DFT results

At the MACE-MPA-0 (machine-learned potential) level, CuCoMo6 [Pm-3] shows a bulk modulus of 263 GPa. At the DFT-PBEsol level, PtCo3Fe4 [Cmmm] shows a net magnetic moment of 2.02 μB per atom. At the DFT-PBEsol level, LaYAl2O6 [Imm2] shows a formation energy of -3.46 eV per atom. According to PET-OMAD-S (machine-learned potential), CoVSi [Pnma] (-0.5% biaxial strain in the (001) plane) has an energy relative to the unstrained cell of 0.704 meV/atom and a mean in-plane stress, positive in tension of -1.942 GPa. According to DFT-PBEsol, VMnAsP [P3m1] has a density of 6.549 g/cm³, a mean distance to the nearest neighbour of 2.344 Å, a lattice constant a of 3.191 Å, a lattice constant c of 6.090 Å and a mean distance from the P site to its 6 nearest neighbours of 2.336 Å. At the DFT-PBEsol level, Ti [P6/mmm] (-0.8% biaxial strain in the (11-20) plane) shows a volume of 16.3 Å³ per atom. Experimentally, unstrained Ti (P63/mmc) has a volume of 17.66 Å³/atom (diffraction). At the PET-OMat-S (machine-learned potential) level, Al3NiRu [I4mm] shows an elastic constant C44 of 104.8 GPa, a Poisson's ratio (Hill average) of 0.261, a longitudinal speed of sound in a polycrystal of 6.802 km/s, a transverse speed of sound in a polycrystal of 3.869 km/s and an elastic Debye temperature of 540.1 K. At the DFT-PBE level, a two-dimensional (2D) nanosheet of Sb2Se2Te (remark: doubtful) shows an electron affinity of 4.32 eV. According to DFT-r2SCAN, SnZr2Sr3O9 [P4/mmm] has a density of 5.588 g/cm³, a mean distance to the nearest neighbour of 2.221 Å, a lattice constant a of 4.131 Å, a lattice constant c of 12.33 Å and a mean distance from the Zr site to its 6 nearest neighbours of 2.069 Å. At the PW91 level, a two-dimensional (2D) nanosheet of VTe2 (on the lattice of CrTe2) shows a density of states within about 0.4 eV of the Fermi level of 0.797 states/eV per atom and a largest spin moment on one atom of 1.053 μB. At the vdW-DF-C09 level, a two-dimensional (2D) nanosheet of ZrSSe (-0.8% biaxial strain in its plane) shows a calculated band gap of 0.48 eV. According to PET-OMat-S (machine-learned potential), cubic double perovskite WZnSr2O6 (at 2 GPa) has a lowest optical phonon at the zone centre (negative if imaginary) of -141.1 cm⁻¹. According to DFT-r2SCAN, NbTaNa2O6 [R3] (+2% biaxial strain in the (0001) plane) has a calculated smallest direct gap of 2.927 eV. At the PET-OMat-S (machine-learned potential) level, Sn2ZrBa3O9 [P4/mmm] (at 8 GPa) shows a volume of 14.1 Å³ per atom. According to PBE+D3(BJ), CdHgSe2 [R3m] (-3% biaxial strain in the (0001) plane) has a calculated band gap of 0.00 eV. At the DFT-PBE level, YFe2Cu5Al5 [Cm] shows a volume of 14.4 Å³ per atom. According to DFT-PBEsol, LaSmSb2Te2 [P4mm] (+1.5% biaxial strain in the (100) plane, other dimensions held) has a net magnetic moment of 0.87 μB per atom. According to PET-OMat-S (machine-learned potential), Pd3CoGeSi3 [Pm] (remark: without LO-TO splitting) has a highest zone-center phonon frequency of 368 cm⁻¹. At the PW91 level, Cs2NaBiI6 [Fm-3m] (+1.5% biaxial strain in the (111) plane) shows a calculated band gap of 2.08 eV. At the PW91 level, ordered Cd0.8Hg0.2Te [R3m] shows a formation energy of -0.37 eV per atom. According to PBE+D3(BJ), ordered In0.5Ga0.5S [P-6m2] (-1% biaxial strain in the (0001) plane) has a calculated band gap of 1.22 eV. At the PET-MAD-S 1.6 (machine-learned potential) level, WTa [Imma] shows a shear modulus (Hill average) of 70.30 GPa, a Young's modulus (Hill average) of 186.9 GPa, a Poisson's ratio (Hill average) of 0.330, a longitudinal speed of sound in a polycrystal of 3.927 km/s, a transverse speed of sound in a polycrystal of 1.979 km/s and an elastic Debye temperature of 257.6 K. At the HSE06@PBE level, Pb2BiLiO6 [R3] (remark: doubtful: the step to a band edge, which was taken from another method's bands, may not hold here) shows a calculated band gap of 1.45 eV. At the DFT-PBEsol level, Si2CGe [I-42d] (+2% biaxial strain in the (001) plane, other dimensions held) (remark: without LO-TO splitting) shows a highest zone-center phonon frequency of 668 cm⁻¹. According to DFT-PBE, Co5Nb2ScB2 [Cmmm] has a net magnetic moment of 0.00 μB per atom. According to DFT-r2SCAN, PbTeO3 [P2_1/m] (-1% uniaxial strain along [010]) has a lattice constant a of 4.428 Å, a lattice constant b of 5.594 Å, a lattice constant c of 7.135 Å, a density of 7.214 g/cm³, a mean distance to the nearest neighbour of 2.000 Å and a shortest distance from Pb to its first shell of neighbours of 2.484 Å. When unstrained PbTeO3 (tetragonal) is measured, the density is 7.531 g/cm³ (calculated from X-ray cell). According to DFT-PBEsol, In2Al2AsSb3 [Pmm2] has a lattice constant a of 4.405 Å, a lattice constant b of 4.426 Å, a lattice constant c of 12.36 Å, a density of 4.987 g/cm³, a mean distance to the nearest neighbour of 2.650 Å and a shortest distance from In to its first shell of neighbours of 2.670 Å. At the WC level, Sr3ZrMoO7 [I4mm] (remark: doubtful: it includes the strain energy of another functional's geometry) shows a formation energy of -2.87 eV per atom. At the AM05 level, PbAg2GeTe4 [Ama2] (-2.4% biaxial strain in the (001) plane) shows a calculated smallest direct gap of 0.438 eV. At the DFT-r2SCAN level, SnVSe4 [P2/m] shows a net magnetic moment of 0.00 μB per atom. According to DFT-PBEsol, ordered GaAs0.5Sb0.5 [P3m1] (on the lattice of In2AsSb) has a density of states within about 0.2 eV of the Fermi level of 0.071 states/eV per atom. According to TPSS, TiWSi2 [Pmm2] (+2% biaxial strain in the (001) plane) has a density of states within about 0.2 eV of the Fermi level of 0.398 states/eV per atom and a mean Fermi velocity of 6.065 10⁵ m/s.